{"compound": "Si2C3", "space_group": "I-4m2", "system": "uniaxial [001] strain of +1.2%", "method": "r2SCAN meta-GGA", "volume [Å³ per atom]": 9.5}
{"compound": "ordered In0.75Ga0.25N", "space_group": "Pm", "method": "r2SCAN meta-GGA", "volume [Å³ per atom]": 14.5}
{"compound": "CsKH6SnO6", "space_group": "R3", "system": "+1% (0001) biaxial strain", "method": "MACE-MPA-0 (machine-learned potential)", "volume [Å³ per atom]": 12.6}
{"compound": "PbSnSSe", "space_group": "Pmm2", "method": "PET-OMat-S (machine-learned potential)", "volume [Å³ per atom]": 28.2}
{"compound": "nickel germanide (NiGe)", "space_group": "P6_3/mmc", "method": "r2SCAN meta-GGA", "volume [Å³ per atom]": 13.8, "experiment": "NiGe (Pnma): volume 13.40 Å³/atom (diffraction)"}
{"compound": "HfGe3O8", "space_group": "Cmmm", "method": "r2SCAN meta-GGA", "volume [Å³ per atom]": 10.1}
{"compound": "SrPbHf2Se6", "space_group": "Amm2", "method": "DFT (PBEsol)", "volume [Å³ per atom]": 26.4}
{"compound": "strontium nickel molybdate (Sr2NiMoO6)", "space_group": "I4/m", "system": "uniaxial [100] strain of +2%", "method": "DFT (PBEsol)", "volume [Å³ per atom]": 12.0, "experiment": "unstrained Sr2NiMoO6 (I4/m): volume 12.16 Å³/atom (diffraction)"}
{"compound": "SiGe", "space_group": "Cm", "system": "at 3 GPa", "method": "GFN1-xTB (tight binding)", "volume [Å³ per atom]": 23.0}
{"compound": "SnWS2Se2", "space_group": "P3m1", "method": "PBE+D3(BJ)", "volume [Å³ per atom]": 20.9}
{"compound": "ZrTiVN", "space_group": "P-6m2", "method": "r2SCAN meta-GGA", "volume [Å³ per atom]": 14.3}
{"compound": "IrNi3Si4", "space_group": "Pm", "system": "+0.75% biaxial strain in the (010) plane", "method": "SevenNet-0 (machine-learned potential)", "volume [Å³ per atom]": 12.8}
{"compound": "B2NAs", "space_group": "P-4m2", "system": "uniaxial [001] strain of -1%", "method": "GFN1-xTB (tight binding)", "volume [Å³ per atom]": 9.5}
{"compound": "TlSe", "space_group": "P63/mmc", "system": "started as wurtzite", "method": "r2SCAN meta-GGA", "volume [Å³ per atom]": 33.4, "experiment": "TlSe (I4/mcm): volume 28.02 Å³/atom (diffraction)"}
{"compound": "ordered Cd0.5Hg0.5Se", "space_group": "P3m1", "method": "PET-MAD-S 1.6 (machine-learned potential)", "volume [Å³ per atom]": 29.3}
{"compound": "Cs2Ge2Cl3Br3", "space_group": "Cm", "method": "MACE-MPA-0 (machine-learned potential)", "volume [Å³ per atom]": 37.0}
{"compound": "CuAlNF", "space_group": "P3m1", "method": "WC", "volume [Å³ per atom]": 11.7}
{"compound": "zinc-blende GaAs", "space_group": "F-43m", "method": "r2SCAN meta-GGA", "volume [Å³ per atom]": 22.9, "experiment": "volume 22.59 Å³/atom (diffraction)"}
{"compound": "PdHgPb4", "space_group": "I422", "method": "PET-OMat-S (machine-learned potential)", "volume [Å³ per atom]": 27.4}
{"compound": "Nb3Mo3C2N4", "space_group": "P-3m1", "method": "r2SCAN+D3(BJ)-ATM", "volume [Å³ per atom]": 10.6}
{"compound": "wurtzite boron arsenide", "method": "PET-OMat-S (machine-learned potential)", "volume [Å³ per atom]": 14.0, "experiment": "BAs (F-43m): volume 13.63 Å³/atom (diffraction)"}
{"compound": "PbZrO2Se", "space_group": "P4/mmm", "method": "DFT (PBE)", "volume [Å³ per atom]": 19.5}
{"compound": "Hf4Sn2SiGeO16", "space_group": "P-4m2", "system": "uniaxial [110] strain of -0.8%", "method": "SevenNet-l3i5 (machine-learned potential)", "volume [Å³ per atom]": 12.4}
{"compound": "Na2NbNO6", "space_group": "R32", "system": "10 GPa", "method": "DFT (PBEsol)", "volume [Å³ per atom]": 11.3}